Ga$_2$VZn (I$\bar{4}$m2, No. 119) (+2.4% [001] uniaxial strain) was studied in LDA (VWN), where its D(E) averaged from about 0.2 eV below to about 0.2 eV above E$_F$ equals 0.475 states/eV per atom and its avg. Fermi velocity v$_F$ equals 3.745 10⁵ m/s.
When unstrained CsMnBr3 (P63/mmc) is measured, the ordered moment is 3.3 μB (for Mn, neutron diffraction). Within HSE06, CsMnBr3 (P63/mmc) (+1% biaxial strain in the (0001) plane) (remark: not the ground state) is found to have a largest single-site spin moment (m$_{max}$) of 4.619 μB.
O$_3$PbZn$_2$ (Immm, No. 71) was studied in PBEsol, where its average electron effective mass equals 0.92 m0.
Within PBEsol, ordered ZrSSe$_{0.5}$Te$_{0.5}$ (P2$_1$/m, No. 11) is found to have a mass density of 4.862 g/cm3, a ⟨d$_{NN}$⟩ of 2.614 Å, a cell parameter a of 6.497 Å, a cell length b of 3.711 Å, a lattice parameter c of 12.88 Å and a conventional unit-cell parameter β of 94.78 deg.
B$_2$InN$_3$ (P6$_3$/m, No. 176) (under 2 GPa) was studied in rVV10, where its average electron effective mass equals 0.29 m0.
Mo$_2$Nb$_4$Ta$_3$ (P$\bar{3}$m1, No. 164) was studied in HSE06 (remark: doubtful), where its D(E) averaged from about 0.2 eV below to about 0.2 eV above E$_F$ equals 0.877 states/eV per atom.
Pt$_6$SbZn (P4/mmm, No. 123) ((001) biaxial strain, ε = -1.2%) was studied in PET-OMat-S (machine-learned potential), where its energy relative to the unstrained structure equals 3.015 meV atom⁻¹ and its average in-plane normal stress (+ tensile, − compressive) equals -2.615 GPa.
Within MVS, BeCdPb$_2$S$_4$ (P3m1, No. 156) is found to have an average electron effective mass of 1.24 m0.
Cd$_5$P$_4$Sr (P$\bar{3}$m1, No. 164) was studied in optB86b-vdW, where its D(E) averaged from about 0.2 eV below to about 0.2 eV above E$_F$ equals 0.105 states/eV per atom.
Co$_6$IrPt (P$\bar{6}$m2, No. 187) was studied in r2SCAN+rVV10, where its D(E) averaged from about 0.2 eV below to about 0.2 eV above E$_F$ equals 0.748 states/eV per atom, its degree of spin polarisation around E$_F$ equals -56.44 %, its largest single-site spin moment (m$_{max}$) equals 2.009 μB and its orbital moment m$_{orb}$ of the most strongly magnetic element equals 0.068 μB.
Within rev-vdW-DF2, Te$_2$Ti (C2/m, No. 12) is found to have a D(E) averaged from about 0.4 eV below to about 0.4 eV above E$_F$ of 0.538 states/eV per atom.
Cu$_2$HgSSe$_3$Sn (Cm, No. 8) was studied in r2SCAN, where its cell volume per atom equals 23.8 Å^3/atom.